Calculated properties

optB88-vdW predicts that ordered K1.5Na0.5N2Cl (Cm) has a calculated band gap of 0.0 eV.
HISS predicts that GaAl6N3P4 (R3m) has a calculated lowest direct band-gap energy E_dir of 0.653 eV.
HSE predicts that RuAg (Pmma) has a density of states N(E) averaged over approximately EF ± 0.2 eV of 0.450 states/eV per atom and a ⟨vF⟩ of 5.508 10⁵ m/s.
HSEsol predicts that PtNiAl2 (Cm) has a density of states N(E) averaged over approximately EF ± 0.2 eV of 0.163 states/eV per atom and a ⟨vF⟩ of 8.589 10⁵ m/s.
LDA+SOC predicts that cadmium indium sulfide (CdIn2S4) (I4/m) (remark: doubtful: it includes the strain energy of another functional's geometry) has a formation energy of -0.5 eV per atom.
r²SCAN predicts that ordered ZrPTe0.5Se0.5 (Imm2) has a mean atomic volume of 21 Å³/atom.
r²SCAN predicts that Sr2ZnSbBi (Pmmn) (remark: without LO-TO splitting) has a highest phonon wavenumber at q = 0 (without LO–TO splitting) of 201 cm⁻¹.
rev-vdW-DF2 gives ordered Sn0.25Ge0.75S2 (P1) a formation energy of -0.3 eV per atom.
r2SCAN+SOC gives half-Heusler NbIrGe (F-43m) a formation energy of -0.7 eV per atom.
r²SCAN gives MgSnAsP (I212121) a static dielectric constant ε0 of 11.
GGA-PBEsol predicts that NaLi2LaP2 (P-3m1) has a lowest optical phonon frequency at Γ (imaginary shown as negative) of 115.9 cm⁻¹.
AM05 gives Sc2RuIr (P4/mmm) a formation energy of -0.7 eV per atom.
SOGGA gives ordered LaZn0.5Cd0.5 (Pmm2) a density of states N(E) averaged over approximately EF ± 0.2 eV of 0.826 states/eV per atom and a ⟨vF⟩ of 3.249 10⁵ m/s.
OFR2 predicts that Mg2YAg3 (P4/mmm) has a formation energy of -0.2 eV per atom.
r²SCAN predicts that Pd2Cd5Au (Cmmm) has a mass density of 11.11 g cm⁻³, an average nearest-neighbor distance of 2.910 Å, a unit-cell parameter a of 6.013 Å, a unit-cell edge length b of 7.933 Å, a lattice parameter c of 6.090 Å and a mean bond length at the Au site for 12-fold coordination of 2.943 Å.
HSE predicts that CdInAlTe4 (I-4) (lattice fixed to that of ZnInAlTe4) (remark: without LO-TO splitting) has a highest phonon wavenumber at q = 0 (without LO–TO splitting) of 328 cm⁻¹.
r²SCAN predicts that zinc metavanadate (ZnV2O6) (Amm2) ((001) biaxial strain, ε = +2%) (remark: without LO-TO splitting) has a highest phonon wavenumber at q = 0 (without LO–TO splitting) of 1080 cm⁻¹. Experiment gives unstrained ZnV2O6 (C2/m) a highest zone-centre phonon of 914 cm⁻¹ (powder, Raman).
r2SCAN+rVV10 predicts that Y5ScN4 (C2/m) has a density of states N(E) averaged over approximately EF ± 0.4 eV of 0.363 states/eV per atom and a mixing energy relative to Sc3N2 and Y3N2 in the P-3m1 structure of 42.10 meV/atom.
DSH gives Ag2CdThTe4 (P2/m) a calculated band gap of 0.8 eV.
HISS predicts that Nb5Ga (P2/m) has a lowest optical phonon frequency at Γ (imaginary shown as negative) of 117.9 cm⁻¹.
HSE gives RbK2ReO4 (I-4) ((001) biaxial strain, ε = -1.6%) a unit-cell parameter a of 6.176 Å, a lattice parameter c of 8.303 Å, a mass density of 4.340 g cm⁻³, an average nearest-neighbor distance of 2.150 Å, a min. Re–1NN distance of 1.806 Å and a maximum distance from Re to its first-shell neighbors of 1.806 Å.
WC+SOC predicts that ScPtPd2 (P4/mmm) has a density of states N(E) averaged over approximately EF ± 0.2 eV of 0.749 states/eV per atom and a ⟨vF⟩ of 3.501 10⁵ m/s.
GGA-PBEsol gives Ba2La2AgAuSe2Te4 (Amm2) a directionally averaged hole effective mass (harmonic mean) of 0.317 m_e, a polycrystalline shear modulus in the Voigt-Reuss-Hill approximation of 24.21 GPa, an E_VRH of 61.21 GPa, a νH of 0.264 and a longitudinal wave speed cL in a polycrystal of 3.305 km s⁻¹.
r²SCAN gives Na2PdC2 (P-3m1) (-3.6% uniaxial strain along [0001], other dimensions held) a strain energy per atom of 30.13 meV/atom and a tension-positive uniaxial stress of -16.14 GPa.
HSE predicts that scheelite-type calcium molybdate has a calculated band gap of 5.1 eV. As measured, CaMoO4 (I41/a) has a band gap of 3.87 eV (powder, optical band gap).
GGA-PBEsol gives Ti4Mo3Cu (Pmmm) a formation energy of -0.1 eV per atom.
r²SCAN gives orthorhombic barium disilicide (-2% strain applied along the [010] axis) a unit-cell parameter a of 9.131 Å, a unit-cell edge length b of 6.616 Å, a lattice parameter c of 11.64 Å, a mass density of 3.655 g cm⁻³, an average nearest-neighbor distance of 2.724 Å and a min. Ba–1NN distance of 3.387 Å. In experiments on BaSi2 (Pnma), a = 8.92, b = 6.75, c = 11.57 Å (diffraction, on the paper's own axes). In experiments on unstrained BaSi2 (orthorhombic BaSi2 type, Pnma), the density is 3.68 g/cm³.
HSE predicts that Mg2GeO4 (Fd-3m) (+1.2% uniaxial strain along [001]) has a calculated band gap of 5.2 eV. As measured, Mg2GeO4 (spinel, Fd-3m) has an optical gap of 5.1 eV (film, spectroscopic ellipsometry).
GGA-PBEsol gives α-TiPt (+1.12% [100]/[010] shear strain) a density of states N(E) averaged over approximately EF ± 0.2 eV of 0.984 states/eV per atom, a ⟨vF⟩ of 3.426 10⁵ m/s, a strain energy per atom of 0.449 meV/atom and a shearing stress of 0.837 GPa.
PBEsol+DMFT predicts that TiGaSi (Cmcm) has a max. long-lived d moment (PM state) of 0.124 μ_B, a largest instantaneous d-shell magnetic moment of 1.637 μ_B and a quasiparticle mass enhancement 1/Z of 1.125.
PET-MAD-S 1.6 (machine-learned potential) predicts that Ga2GeTe (I-42d) has a mean atomic volume of 26 Å³/atom.
SG4 gives TaNbCo3Cu (R3m) a lowest optical phonon frequency at Γ (imaginary shown as negative) of -81.24 cm⁻¹.